Simulation summary

Q: What does anisotropic Eliashberg theory in PBEsol give for L12 ZrRh3?
A: The superconducting transition temperature from anisotropic Eliashberg theory is 0.3 K.

Q: What does anisotropic Eliashberg theory in PBEsol give for Th2PoTe [P4/mmm]?
A: The superconducting transition temperature from anisotropic Eliashberg theory is 0.0 K.

Task: estimate the anisotropic Eliashberg theory in PBEsol result for ThBeB [P-6m2].
Answer: superconducting transition temperature from anisotropic Eliashberg theory 6.8 K

Task: estimate the anisotropic Eliashberg theory in PBEsol result for Pt3Bi2 [R-3m].
Answer: superconducting transition temperature from anisotropic Eliashberg theory 0.0 K

Task: estimate the anisotropic Eliashberg theory in PBEsol result for Zr2Ge [I4/mcm].
Answer: superconducting transition temperature from anisotropic Eliashberg theory 0.0 K

Q: What does anisotropic Eliashberg theory in PBEsol give for Zr3Te2 [I4/mmm]?
A: The superconducting transition temperature from anisotropic Eliashberg theory is 0.0 K.

Task: estimate the anisotropic Eliashberg theory in PBEsol result for GaAlB [P-3m1].
Answer: superconducting transition temperature from anisotropic Eliashberg theory 4.3 K

Task: estimate the anisotropic Eliashberg theory in PBEsol result for Li2AgSi [F-43m].
Answer: superconducting transition temperature from anisotropic Eliashberg theory 0.0 K

Q: What does anisotropic Eliashberg theory in PBEsol give for Hf3TiC3N [Pm-3m]?
A: The superconducting transition temperature from anisotropic Eliashberg theory is 0.3 K.

Task: estimate the anisotropic Eliashberg theory in PBEsol result for antiperovskite Ni3InN.
Answer: superconducting transition temperature from anisotropic Eliashberg theory 0.2 K

Task: estimate the anisotropic Eliashberg theory in PBEsol result for LiScAl6 [Fm-3m].
Answer: superconducting transition temperature from anisotropic Eliashberg theory 0.1 K

Task: estimate the anisotropic Eliashberg theory in PBEsol result for YTaC2 [R-3m].
Answer: superconducting transition temperature from anisotropic Eliashberg theory 0.0 K

Q: What does anisotropic Eliashberg theory in PBEsol give for MgGa [Cmcm]?
A: The superconducting transition temperature from anisotropic Eliashberg theory is 0.4 K.

Task: estimate the anisotropic Eliashberg theory in PBEsol result for CaCuIn2 [Cmcm].
Answer: superconducting transition temperature from anisotropic Eliashberg theory 0.0 K

Task: estimate the anisotropic Eliashberg theory in PBEsol result for ThIrSi [P63/mmc].
Answer: superconducting transition temperature from anisotropic Eliashberg theory 10.2 K
When ThIrSi (tetragonal, I41md) is measured, the superconducting temperature is 6.5 K.

Q: What does anisotropic Eliashberg theory in PBEsol give for TiCu4Au [F-43m]?
A: The superconducting transition temperature from anisotropic Eliashberg theory is 3.7 K.

Q: What does anisotropic Eliashberg theory in PBEsol give for ZrHg3 [Pm-3m]?
A: The superconducting transition temperature from anisotropic Eliashberg theory is 1.1 K.
As measured, it has a superconducting temperature of 3.28 K.

Q: What does anisotropic Eliashberg theory in PBEsol give for SrPt3Al2 [P6/mmm]?
A: The superconducting transition temperature from anisotropic Eliashberg theory is 0.0 K.

Task: estimate the anisotropic Eliashberg theory in PBEsol result for Hf3Nb3H [Pmm2].
Answer: superconducting transition temperature from anisotropic Eliashberg theory 10.8 K

Q: What does anisotropic Eliashberg theory in PBEsol give for ThPd5 [Cmmm]?
A: The superconducting transition temperature from anisotropic Eliashberg theory is 0.0 K.

Task: estimate the anisotropic Eliashberg theory in PBEsol result for RaRu2Sb2 [I4/mmm].
Answer: superconducting transition temperature from anisotropic Eliashberg theory 0.0 K

Task: estimate the anisotropic Eliashberg theory in PBEsol result for LiPdBeAl [F-43m].
Answer: superconducting transition temperature from anisotropic Eliashberg theory 0.9 K

Task: estimate the anisotropic Eliashberg theory in PBEsol result for CsCl-type OsAl.
Answer: superconducting transition temperature from anisotropic Eliashberg theory 0.6 K
Measurements on it find a superconducting temperature of 0.39 K.

Task: estimate the anisotropic Eliashberg theory in PBEsol result for MgGa2 [P6_3/mmc].
Answer: superconducting transition temperature from anisotropic Eliashberg theory 1.0 K

Task: estimate the anisotropic Eliashberg theory in PBEsol result for Li2ZnGa [F-43m].
Answer: superconducting transition temperature from anisotropic Eliashberg theory 0.1 K

Task: estimate the anisotropic Eliashberg theory in PBEsol result for ZrRh6Si4 [P-6m2].
Answer: superconducting transition temperature from anisotropic Eliashberg theory 0.0 K

Task: estimate the anisotropic Eliashberg theory in PBEsol result for NaIn2 [Imma].
Answer: superconducting transition temperature from anisotropic Eliashberg theory 2.3 K

Task: estimate the anisotropic Eliashberg theory in PBEsol result for Ti2Nb2CuGe [F222].
Answer: superconducting transition temperature from anisotropic Eliashberg theory 2.4 K

Task: estimate the anisotropic Eliashberg theory in PBEsol result for CaY2SbPo2 [P-3m1].
Answer: superconducting transition temperature from anisotropic Eliashberg theory 0.0 K

Task: estimate the anisotropic Eliashberg theory in PBEsol result for LaIn3 [Pm-3m].
Answer: superconducting transition temperature from anisotropic Eliashberg theory 0.6 K
Experimentally, it has a superconducting temperature of 0.71 K.

Task: estimate the anisotropic Eliashberg theory in PBEsol result for Ta2Te [P4/nmm].
Answer: superconducting transition temperature from anisotropic Eliashberg theory 7.3 K

Q: What does anisotropic Eliashberg theory in PBEsol give for Ca3Zn [Cmcm]?
A: The superconducting transition temperature from anisotropic Eliashberg theory is 0.0 K.